DFT results

Calculations on Ti$_{2}$Zr$_{2}$O (P4/mmm, tetragonal) (ε$_{biax}$ = +1.6% in the (110) plane) with r2SCAN meta-GGA yield a density of states within about 0.2 eV of the Fermi level of 0.967 states/eV per atom, an energy relative to the unstrained cell of 6.480 meV/atom and a mean in-plane stress, positive in tension of 4.005 GPa.

Calculations on HfRhIn$_{5}$ (P4/mmm, tetragonal) with r2SCAN meta-GGA yield a density of states within about 0.2 eV of the Fermi level of 0.377 states/eV per atom.

Calculations on awaruite (Ni$_{3}$Fe) (ε$_{biax}$ = +3% in the (111) plane) with DFT (PBEsol) yield a density of states within about 0.2 eV of the Fermi level of 0.744 states/eV per atom, a mean Fermi velocity of 3.110 10⁵ m/s, a spin polarisation near the Fermi level of -59.44 %, a largest spin moment on one atom of 2.880 μB, an energy relative to the unstrained cell of 25.36 meV/atom and a mean in-plane stress, positive in tension of 11.87 GPa. Experimentally, unstrained Fe0.25Ni0.75 (Pm-3m) has an ordered moment of 3.1 μB (single crystal, for Fe, 300 K, atomically ordered, neutron scattering).

With r2SCAN meta-GGA, we obtain for Sc3C2 (R-3m) (at 15 GPa) a density of states within about 0.2 eV of the Fermi level of 0.421 states/eV per atom.

With BEEF-vdW, we obtain for Ir$_{7}$Ni$_{3}$ (C2/m, monoclinic) (ε$_{biax}$ = +0.75% in the (001) plane) a density of states within about 0.2 eV of the Fermi level of 1.445 states/eV per atom, a spin polarisation near the Fermi level of 1.16 % and a largest spin moment on one atom of 0.467 μB.

Calculations on ordered Sn$_{0.75}$Ge$_{0.25}$ (I$\bar{4}$2d, tetragonal) (same cell size and shape as InSn$_{3}$) with DFT (PBEsol) yield a density of states within about 0.2 eV of the Fermi level of 0.526 states/eV per atom.

Calculations on Ge$_{2}$Sn$_{3}$C$_{3}$ (Pm, monoclinic) (+1.5% uniaxial strain parallel to [100]) with DFT-LDA yield a density of states within about 0.2 eV of the Fermi level of 0.060 states/eV per atom.

With DFT (PBEsol), we obtain for double perovskite barium iron molybdate (Fm$\bar{3}$m, cubic) a density of states within about 0.2 eV of the Fermi level of 0.187 states/eV per atom, a spin polarisation near the Fermi level of -100 % and a largest spin moment on one atom of 3.659 μB. In experiments on Ba2FeMoO6 (Fm-3m), the ordered moment is 4.1 μB (for Fe, give or take 0.1, at 10 K, by neutron diffraction, on a powder).

With r2SCAN meta-GGA, we obtain for strontium (Im$\bar{3}$m, cubic) (+1.5% biaxial (111) strain at constant perpendicular cell length) a density of states within about 0.2 eV of the Fermi level of 1.616 states/eV per atom, a mean Fermi velocity of 2.971 10⁵ m/s, an energy relative to the unstrained cell of 2.038 meV/atom and a mean in-plane stress, positive in tension of 0.395 GPa.

With LAK, we obtain for Zr2Si (I4/mcm) (+1.5% uniaxial strain along [001]) a density of states within about 0.2 eV of the Fermi level of 0.473 states/eV per atom.

Calculations on Zr$_{2}$AgNi$_{3}$In$_{2}$ (P$\bar{4}$m2, tetragonal) (+1.5% uniaxial strain parallel to [001]) with DFT (PBEsol) yield a density of states within about 0.2 eV of the Fermi level of 0.667 states/eV per atom, an energy relative to the unstrained cell of 0.598 meV/atom and a uniaxial stress, positive in tension of 0.915 GPa.

Calculations on AuSnBi (Cm) (on the lattice of InSnBi) with HSE06 hybrid DFT (remark: doubtful: a control may not isolate what it is meant to, or may not be quite as described) yield a density of states within about 0.2 eV of the Fermi level of 0.404 states/eV per atom and a mean Fermi velocity of 10.07 10⁵ m/s.

With DFT (PBEsol), we obtain for Ca$_{3}$InNSb$_{2}$ (Immm, orthorhombic) a density of states within about 0.2 eV of the Fermi level of 0.119 states/eV per atom.

Calculations on Hf2ZrTiSi4 (Pm) (-4.5% uniaxial strain along [100], other dimensions held) with r2SCAN meta-GGA yield a density of states within about 0.2 eV of the Fermi level of 0.217 states/eV per atom and a uniaxial stress, positive in tension of -16.75 GPa.

Calculations on PdNb$_{2}$Te$_{6}$ (C2/m, monoclinic) with r2SCAN+rVV10 yield a density of states within about 0.2 eV of the Fermi level of 0.274 states/eV per atom.

Calculations on VTa3C3Si (R3m) with r2SCAN meta-GGA yield a density of states within about 0.2 eV of the Fermi level of 0.517 states/eV per atom.

Calculations on ZrRh2Sn (Fm-3m) (on the lattice of ZrCo2Sn) with DFT (PBEsol) yield a density of states within about 0.2 eV of the Fermi level of 0.860 states/eV per atom and a mean Fermi velocity of 2.987 10⁵ m/s.

With r2SCAN+rVV10, we obtain for V$_{5}$Pd (C2/m, monoclinic) (ε$_{biax}$ = -2.25% in the (001) plane) a density of states within about 0.2 eV of the Fermi level of 0.799 states/eV per atom, an energy relative to the unstrained cell of 14.31 meV/atom and a mean in-plane stress, positive in tension of -7.750 GPa.

Calculations on NiW$_{8}$ (I4/mmm, tetragonal) with DFT (PBEsol) yield a density of states within about 0.2 eV of the Fermi level of 0.794 states/eV per atom.

Calculations on Y$_{3}$Au$_{2}$Mg$_{3}$ (P$\bar{6}$2m, hexagonal) (same cell size and shape as Y$_{3}$Au$_{2}$Ag$_{3}$) with DFT (PBEsol) yield a density of states within about 0.2 eV of the Fermi level of 0.928 states/eV per atom.

With r2SCAN meta-GGA, we obtain for SrPd$_{5}$Ge$_{2}$ (Immm, orthorhombic) (ε$_{biax}$ = +1.2% in the (001) plane) a density of states within about 0.2 eV of the Fermi level of 0.411 states/eV per atom, an energy relative to the unstrained cell of 2.741 meV/atom and a mean in-plane stress, positive in tension of 2.068 GPa.

Calculations on ordered Zn$_{0.5}$Hg$_{0.5}$SnSe$_{2}$ (P2/m, monoclinic) with HSE06 hybrid DFT yield a density of states within about 0.2 eV of the Fermi level of 0.179 states/eV per atom.

Calculations on Co$_{2}$CuAl$_{3}$ (P4/mmm, tetragonal) (+1.5% biaxial (100) strain at constant perpendicular cell length) with DFT (PBEsol) yield a density of states within about 0.2 eV of the Fermi level of 0.434 states/eV per atom, an energy relative to the unstrained cell of 6.087 meV/atom and a mean in-plane stress, positive in tension of 5.252 GPa.

With TPSS, we obtain for ZrWCrC (P$\bar{6}$m2, hexagonal) a density of states within about 0.2 eV of the Fermi level of 1.028 states/eV per atom.

With optB86b-vdW, we obtain for UCo$_{2}$ (Fd$\bar{3}$m, cubic) (remark: doubtful: the average over energy may be far from the value at the Fermi level itself, and can even change the other way) a density of states within about 0.2 eV of the Fermi level of 1.491 states/eV per atom.

With DFT-LDA, we obtain for CeSF (P63/mmc) a density of states within about 0.2 eV of the Fermi level of 3.619 states/eV per atom, a spin polarisation near the Fermi level of 94.88 % and a largest spin moment on one atom of 0.915 μB.

Calculations on digadolinium carbide (R$\bar{3}$m, rhombohedral) (-1% uniaxial strain parallel to [0001]) with r2SCAN meta-GGA yield a density of states within about 0.2 eV of the Fermi level of 0.438 states/eV per atom, a mean Fermi velocity of 3.385 10⁵ m/s, a spin polarisation near the Fermi level of 4.79 %, a largest spin moment on one atom of 7.181 μB, an energy relative to the unstrained cell of 0.533 meV/atom and a uniaxial stress, positive in tension of -0.613 GPa.

Calculations on Rh$_{4}$CuAl$_{5}$ (P4/mmm, tetragonal) with DFT (PBEsol) yield a density of states within about 0.2 eV of the Fermi level of 0.245 states/eV per atom.

With r2SCAN meta-GGA, we obtain for FeZnPb$_{2}$O$_{6}$ (R3, rhombohedral) (+1.5% uniaxial strain parallel to [0001]) a density of states within about 0.2 eV of the Fermi level of 0.175 states/eV per atom, a spin polarisation near the Fermi level of -81.82 %, a largest spin moment on one atom of 3.977 μB, an energy relative to the unstrained cell of 1.105 meV/atom and a uniaxial stress, positive in tension of 2.120 GPa.

Calculations on Ta$_{3}$Ru (P4/mmm, tetragonal) with AM05 yield a density of states within about 0.2 eV of the Fermi level of 0.437 states/eV per atom and a mean Fermi velocity of 5.571 10⁵ m/s.

With HSE06+D3(BJ), we obtain for ZrTaSe$_{2}$Te$_{2}$ (P$\bar{3}$m1, trigonal) (pressure: 2 GPa) a density of states within about 0.2 eV of the Fermi level of 0.370 states/eV per atom.

With DFT (PBEsol), we obtain for Lu$_{6}$PdIn$_{2}$ (P$\bar{6}$2m, hexagonal) a density of states within about 0.2 eV of the Fermi level of 1.257 states/eV per atom.